First-principles data

Formula, Space group, Functional, Elastic constant C33 [GPa], Elastic constant C44 [GPa], Elastic constant C66 [GPa], experiment
CdSiP2, I-42d, LDA, 117, 57.1, 56.1, -
tetragonal BaMn2P2, I4/mmm, r2SCAN0, 91.3, 21.2, 39.1, -
chalcopyrite CuGaTe2, I-42d, r2SCAN+rVV10, 81.5, 38.0, 38.4, -
zinc-blende BP, F-43m, HSE06+D3, 378, 209, 209, "C44 = 160 GPa (zincblende, 298 K, Brillouin scattering)"
zinc blende CdSe, F-43m, PBE, 56.4, 21.7, 21.7, -
orthorhombic Pb3Bi2S6, Cmcm, rev-vdW-DF2, 91.1, 3.4, 38.9, -
Be3Mn4Si3O12S, P-43n, rVV10, 156, 50.4, 50.4, -
cubic Ca3Cr2Si3O12, Ia-3d, PBE0, 310, 87.0, 87.0, "C44 = 84 GPa (uvarovite, garnet, single crystal, 298 K)"
orthorhombic CeNiC2, Amm2, r2SCANh, 268, 120, 77.0, -
srebrodolskite (Ca2Fe2O5), -, BLYP, 181, 58.5, 55.6, -
hexagonal CuH, P6_3mc, PBE+D3, 175, 37.2, 34.8, -
AlB2-type TiB2, -, BEEF-vdW, 448, 264, 292, "C33 = 439.3 GPa (single crystal), C44 = 260 GPa (single crystal, dynamic resonance), C66 = 302.7 GPa (resonant ultrasound spectroscopy)"
zircon-type CeVO4, -, BLYP, 249, 37.6, 11.9, -
orthorhombic PbFeO(BO3), Pnma, BEEF-vdW, 110, 56.8, 30.4, -
hcp Er, -, vdW-DF-cx, 96.1, 29.8, 30.2, "C33 = 85.5 GPa (hcp, single crystal, 298 K, adiabatic), C44 = 27.4 GPa (295 K, measured values compiled by Hearmon)"
cubic CoP3, Im-3, LDA, 361, 121, 121, -
Li2B4O7, I41cd, optB88-vdW, 46.6, 54.7, 53.9, "C33 = 56.8 GPa (tetragonal (4mm), single crystal), C44 = 58.5 GPa (tetragonal (4mm), single crystal), C66 = 46 GPa (single crystal)"
half-Heusler LaPdBi, -, PBE+D3, 138, 30.4, 30.4, -
2H-SnS2, -, MS2, 7.7, 2.6, 43.1, "C33 = 39 GPa (2H (also labelled 1T), trigonal berndtite, single crystal, 295 K, rho*v_L^2 from time-domain Brillouin scattering velocity)"
rhombohedral Bi2Se3, R-3m, PBE+D3, 42.8, 26.8, 31.2, -
orthorhombic Fe7C3, Pnma, LDA, 483, 136, 65.7, -
antifluorite Be2C, -, PBE0, 613, 220, 220, -
ThMn12-type TiBe12, -, r2SCAN+rVV10, 309, 138, 123, -
paraelectric CsH2PO4, -, r2SCAN+D4, 40.4, 10.3, 10.1, -
beryl (Be3Al2Si6O18), -, vdW-DF2, 256, 60.0, 83.4, "C33 = 265 GPa (beryl), C44 = 66.1 GPa (hexagonal, single crystal, 298 K), C66 = 97.25 GPa (beryl)"
Ta4AlC3 MAX phase, -, revPBE, 406, 135, 159, -
NaCl-type TbN, -, r2SCAN, 351, 126, 126, -
cubic Co3O4, -, HSE06, 326, 122, 122, -
monoclinic NbSe3, P2_1/m, r2SCAN+rVV10, 92.6, 33.3, 18.9, -
B1 LaS, -, vdW-DF3-opt2, 215, 22.0, 22.0, -
perovskite NaMnF3, -, vdW-DF2, 89.7, 20.3, 24.3, -
garnet-type Co3Al2Si3O12, -, PBE, 267, 76.5, 76.5, -